Simulation summary

## tetragonal In$_2$PBi (space group I$\bar{4}$2d, tetragonal)
r²SCAN results
remark: without LO-TO splitting
highest phonon wavenumber at q = 0 (without LO–TO splitting): 300 cm⁻¹

## cubic Rb$_2$PbZnF$_6$ (space group Fm$\bar{3}$m, cubic), at 7.5 GPa
PBEsol results
min. optical phonon freq. at Γ (imag. as negative): -92.31 cm⁻¹
relative permittivity ε$_r$ (electronic contribution, averaged over directions): 2.818
static refractive index n(0) averaged over directions: 1.679
Δn (n$_e$ − n$_o$): 0.000

## tetragonal ScSi$_2$TaO$_8$ (space group I$\bar{4}$m2, tetragonal)
r²SCAN results
formation energy per atom: -3.22 eV per atom

## Ni3In (space group P63/mmc), -0.8% uniaxial strain along [1-100]
rev-vdW-DF2 results
total magnetic moment per atom: 0.13 μB/atom

## zircon-type ScVO4 (space group I41/amd), at 2 GPa
HSE06 results
theoretical direct band gap: 4.267 eV
observed: ScVO4 (I41/amd) at ambient pressure: optical gap = 3.49 eV (77 K, lowest band of the luminescence excitation spectrum)

## orthorhombic Al$_4$NP$_3$ (space group Amm2, orthorhombic)
PBEsol results
bulk modulus K: 98 GPa

## rhombohedral In$_3$Ga$_3$Al$_2$As$_8$ (space group R3m, rhombohedral)
PET-OMAD-S (machine-learned potential) results
cell volume per atom: 24.8 Å³/atom

## Cu2ScAlCl8 (space group C2)
PBEsol+D3(BJ)-ATM results
static ε$_r$: 5.4